Within WC, Na2CaHfTe4 [P2/m] (under 8 GPa pressure) is found to have a calculated energy band gap of 0.00 eV.
Within SevenNet-0 (machine-learned potential), TiAgAl5 [P4/mmm] is found to have a Hill-averaged shear modulus GH of 20.09 GPa, an isotropic Young's modulus in the Voigt–Reuss–Hill (VRH) scheme of 56.20 GPa, an elastic stiffness coefficient c11 of 136.0 GPa, an elastic stiffness coefficient c12 of 81.00 GPa, an elastic stiffness coefficient c13 of 85.78 GPa and an elastic stiffness coefficient c33 of 89.50 GPa.
Within PET-MAD-S 1.6+D3(BJ) (machine-learned potential), KGaSn [P63/mmc] is found to have a formation energy of -0.29 eV/atom.
H2AlBr5 [P1] was studied in PET-OMat-S+D3(BJ) (machine-learned potential), where its lowest optical phonon frequency at Γ (imaginary shown as negative) equals 30.54 cm^-1.
Within PBEsol, K2Cd2F4BrCl [I4mm] is found to have a Hill-averaged shear modulus GH of 9.45 GPa, an isotropic Young's modulus in the Voigt–Reuss–Hill (VRH) scheme of 25.74 GPa, an elastic stiffness coefficient c11 of 62.47 GPa, an elastic stiffness coefficient c12 of 25.67 GPa and an elastic stiffness coefficient c13 of 26.40 GPa.
Ti3CuAl2 [Pm] was studied in HSE06 (remark: doubtful: it includes the strain energy of another functional's geometry), where its formation energy equals -0.21 eV/atom.
Within HSE06, NbRu2 [Immm] is found to have an electronic DOS in a window of about ±0.2 eV centered on the Fermi energy of 0.937 states/eV per atom and an average Fermi velocity of 4.578 10⁵ m/s.
Within vdW-DF, δ-AuSn [P63/mmc] (+2.4% biaxial strain in the (0001) plane) is found to have a lowest optical phonon frequency at Γ (imaginary shown as negative) of 41.59 cm^-1.
Within PBEsol, Nb2Mo3N5 [P-6m2] (at the lattice parameters of W2Mo3N5) is found to have a phonon-limited basal-plane resistivity at room temperature of 39.66 μΩ cm, a phonon contribution to the c-axis resistivity at room temperature of 70.28 μΩ cm, a total EPC strength λ of 1.004 and an electron MFP at room temperature of 2.973 nm.
Within HSE06, CdTe is found to have a volume of 35.3 Å3/atom. In experiments on it, the volume is 34.01 Å³/atom (diffraction).
LiCu2Si [Fm-3m] was studied in WC, where its formation energy equals -0.25 eV/atom.
Within PET-MAD-S 1.6 (machine-learned potential), ordered Mg0.5Zn0.5S0.5Se0.5 [P4/mmm] is found to have a formation energy of -1.09 eV/atom.
Sr6ZrO8 [Fm-3m] (under uniaxial strain of +1.5% in the [111] direction) was studied in rigid-ion Morse (force field), where its energy difference ΔE with respect to the unstrained lattice equals 1.102 meV atom⁻¹ and its uniaxial stress (+ tensile, − compressive) equals 1.341 GPa.
Within HSE06, monoclinic Cu2SiS3 [Cc] (shear strain of +1.8% between the [010] and [100] directions) (remark: without LO-TO splitting) is found to have a highest optical phonon frequency at Γ of 572 cm^-1.
Hf3Se2 [I4/mmm] was studied in r2SCAN (remark: doubtful: it includes the strain energy of another functional's geometry), where its formation energy equals -1.07 eV/atom.
Within r2SCAN+D3(BJ)-ATM+SOC, LaZnAsN [R3m] is found to have a volume of 20.5 Å3/atom.
SrAg2PbCl6 [R-3] (under 3 GPa pressure) was studied in r2SCAN, where its lattice parameter a equals 6.763 Å, its lattice parameter c equals 19.84 Å, its ρ_calc equals 4.585 g cm⁻³, its average nearest-neighbor distance equals 2.704 Å, its minimum first-shell coordination distance d_min of Cl equals 2.670 Å and its largest Cl–ligand distance in the first coordination shell equals 2.837 Å.
Sr2AuCoSi2 [P-4m2] was studied in SevenNet-0 (machine-learned potential) (remark: not the ground state; doubtful: it relaxed to a cell whose proportions differ from the given one's by over 8%), where its volume equals 23.0 Å3/atom.
Within LDA, KBiZr2O6 [P4mm] (remark: doubtful: it includes the strain energy of another functional's geometry) is found to have a formation energy of -2.92 eV/atom.
Within SCAN+rVV10, GeSb [Fm-3m] is found to have an electronic DOS in a window of about ±0.2 eV centered on the Fermi energy of 0.477 states/eV per atom.
Mg6S5 [C2/m] was studied in revTPSS (remark: doubtful: it includes the strain energy of another functional's geometry), where its formation energy equals -1.30 eV/atom.
Within r2SCAN, CrAg5 [Cmmm] is found to have a volume of 17.2 Å3/atom.
ordered KAlSe0.5S1.5 [P1] was studied in r2SCAN, where its electron effective mass m* equals 0.37 m₀.
KCd2BO3BrCl [R3] was studied in r2SCAN, where its formation energy equals -1.83 eV/atom.